formula & symmetry & system & experiment & method & remark & calculated E_gap [eV] \\
\hline
Pd3Sn & No. 225 & on the lattice of Li3Sn & - & DFT (LDA) & - & 0.00 \\
SiC2N4 & Pn-3m & - & - & DSH & doubtful: the step to a band edge, which was taken from another method's bands, may not hold here & 7.40 \\
O4Rb3Tc & No. 121 & - & - & DFT-PBEsol & - & 0.90 \\
TiNi4In3 & I4/mmm & - & - & DFT (r2SCAN) & - & 0.00 \\
CuIr4NiW2 & No. 129 & +3% biaxial strain in the (001) plane & - & MGGAC & - & 0.00 \\
Cu3GeTe2 & No. 194 & - & - & hybrid DFT (HSE06) & - & 0.00 \\
SnS2 & Fd-3m & at 1 GPa & SnS2 (P-3m1) at ambient pressure: band gap = 2.2 eV (298 K, direct) & B1WC & - & 2.16 \\
CdMg2O4Zn & No. 156 & - & - & GW (G0W0@r²SCAN) & - & 2.31 \\
BeGeNa2Sb2 & No. 156 & - & - & hybrid DFT (HSE06) & - & 1.16 \\
Hf2Ir6Sc3Ta & No. 65 & - & - & optB88-vdW & - & 0.00 \\
In3O6Sn2Ti & No. 15 & - & - & hybrid DFT (HSE06) & - & 0.00 \\
C4GeN4O4 & No. 14 & - & - & HSE06+D3(BJ) & - & 6.71 \\
LaBi2O4Cl & P4/mmm & - & LaBi2O4Cl (P21/c): band gap = 2.79 eV (powder, optical absorption edge) & DFT-PBEsol & - & 1.15 \\
FePdSe4 & No. 2 & - & - & r²SCAN+rVV10 & - & 0.00 \\
rhombohedral CrLaO3 & - & - & CrLaO3 (orthorhombic, Pnma): optical gap = 3.4 eV (optical measurement) & r²SCAN+rVV10 & - & 2.41 \\
InPbTe2 & No. 123 & on the lattice of InGeTe2 & - & mBEEF & - & 0.00 \\